Computed values

Hg2SeTe [No. 123]; MACE-MPA-0 (machine-learned potential); average volume per atom 27 Å³/atom
Co13Ga6Al7 [No. 148]; DFT-PBE; average volume per atom 12 Å³/atom
In2GaAlSe6 [P-6m2]; MACE-MPA-0 (machine-learned potential); average volume per atom 25 Å³/atom
Ruddlesden-Popper Sr2HfO4, +2% uniaxial strain along [100]; DFT-PBE; average volume per atom 16 Å³/atom
strontium titanium oxide [No. 160]; PET-OMAD-S (machine-learned potential); average volume per atom 12 Å³/atom [measured: SrTiO3 (Pm-3m): volume 11.85 Å³/atom (diffraction)]
Fe2CoNiB2 [No. 28]; DFT-PBEsol; average volume per atom 9 Å³/atom
IrPdGeSi [No. 31]; PET-OMat-S (machine-learned potential); average volume per atom 16 Å³/atom
anti-bixbyite trimagnesium diphosphide; DFT-r2SCAN; average volume per atom 22 Å³/atom [measured: volume 21.65 Å³/atom (diffraction)]
fcc elemental silver; SevenNet-0 (machine-learned potential); average volume per atom 18 Å³/atom [measured: volume 17.06 Å³/atom (diffraction)]
BiSbSe3 [R3m]; PBE+D3(BJ); average volume per atom 27 Å³/atom
MgCu2-type ScAl2; DFT-PBE; average volume per atom 18 Å³/atom
WMoCrN3 [No. 155]; SevenNet-l3i5 (machine-learned potential); average volume per atom 10 Å³/atom
marcasite-type osmium diphosphide, +1% uniaxial strain along [100]; DFT-PBEsol; average volume per atom 15 Å³/atom [measured: unstrained OsP2 (Pnnm): volume 14.45 Å³/atom (120 K, diffraction)]
Si2GeSn [R3m], -0.5% uniaxial strain along [0001]; PET-MAD-S 1.6 (machine-learned potential); average volume per atom 24 Å³/atom
InAlPAs [No. 160]; DFT (LDA); average volume per atom 24 Å³/atom
WMoO5 [No. 107]; DFT-PBEsol; average volume per atom 18 Å³/atom